crystal & symmetry & system & expt. & theory & remark & ΔH$_f$ [eV per atom] \\
\hline
WMo3N2 & C2/m & - & - & LDA & - & -0.54 \\
GaIn$_2$BP$_4$ & Pm, monoclinic & - & - & r2SCAN & - & -0.16 \\
CoNiAl$_2$ & P4/mmm, tetragonal & - & - & PBE & - & -0.59 \\
Re$_2$SSe$_3$ & P3m1, trigonal & - & - & r2SCAN & doubtful: it includes the strain energy of another functional's geometry & -0.14 \\
ZrTaCSi & R3m, rhombohedral & - & - & PBE & - & -0.58 \\
AgBSn & P6$_3$/mmc, hexagonal & - & - & LDA & - & 0.82 \\
RuCoGaAl & P4mm, tetragonal & - & - & optB88-vdW & doubtful: it includes the strain energy of another functional's geometry & -0.40 \\
NaAuCl2 & Amm2 & - & - & PBE+D4 & doubtful: it includes the strain energy of another functional's geometry & -0.85 \\
zinc-blende SiSn & - & - & - & r2SCAN & - & 0.15 \\
ScFe4Al4Sn4 & Fmm2 & - & - & PBE & - & -0.02 \\
Co2Ni2SiGe & Pm & - & - & PET-OMat-S (machine-learned potential) & - & -0.35 \\
AgAu$_2$Sn & Pmm2, orthorhombic & - & - & LDA & doubtful: it includes the strain energy of another functional's geometry & -0.08 \\
CoCrNiO$_4$ & Imma, orthorhombic & - & - & PBE+U & - & -1.67 \\
TaRu & P4/mmm, tetragonal & started as P4/mmm & - & r2SCAN & - & -0.34 \\
MgZnW$_2$O$_6$ & R3, rhombohedral & - & - & PBEsol & - & -1.90 \\
FeCo$_5$Pd$_2$ & P3m1, trigonal & - & - & PBEsol & doubtful: it includes the strain energy of another functional's geometry & 0.09 \\
Zr$_8$N$_5$ & P$\bar{4}$m2, tetragonal & - & - & r2SCAN+rVV10 & doubtful: it includes the strain energy of another functional's geometry & -1.63 \\
InGaNAs & P3m1, trigonal & - & - & PBE & - & 0.22 \\
Tl$_2$ClBr & R$\bar{3}$m, rhombohedral & - & - & PBE & doubtful: it includes the strain energy of another functional's geometry & -0.99 \\
YScSi$_2$O$_7$ & C2, monoclinic & - & - & r2SCAN & - & -3.52 \\
WZ indium monophosphide & - & - & InP (F-43m): formation enthalpy = -75 kJ/mol (298 K, thermochemical tables) & PBE+D3(BJ) & - & -0.18 \\
MoReSSe$_3$ & P3m1, trigonal & - & - & r2SCAN & doubtful: it includes the strain energy of another functional's geometry & -0.46 \\
Sn$_2$CO & R$\bar{3}$m, rhombohedral & - & - & LDA & - & 0.10 \\
BaSrHfZrO6 & P4/nmm & - & - & LDA & doubtful: it includes the strain energy of another functional's geometry & -3.84 \\
Ag$_2$ClI & Amm2, orthorhombic & - & - & LDA & - & -0.41 \\
SnSiO$_4$ & P2$_1$, monoclinic & - & - & PBE & doubtful: it includes the strain energy of another functional's geometry & -2.04 \\
V$_3$Ir$_5$C$_2$ & P4/mbm, tetragonal & - & - & PBE & - & 0.14 \\
vacancy-ordered double perovskite Cs2WCl6 & Fm-3m & - & formation enthalpy = -1446 kJ/mol (298 K, combustion calorimetry) & LDA & doubtful: it includes the strain energy of another functional's geometry & -1.61 \\
HfO$_2$ (hafnium(IV) oxide) & P4$_2$/nmc, tetragonal & - & HfO2 (phase not stated): formation enthalpy = -271.1 kcal/mol (298 K) & r2SCAN & doubtful: it includes the strain energy of another functional's geometry & -3.75 \\
B2 cobalt monoaluminide & Pm$\bar{3}$m, cubic & - & formation enthalpy = -26.4 kcal/mol (298 K) & PBE & - & -0.57 \\
Ba$_6$Ru$_2$CoO$_{12}$ & Cm, monoclinic & - & - & PBE+U & - & -2.49 \\
Ca2VOsO6 & P2_1/c & - & - & PBE+U & - & -2.58 \\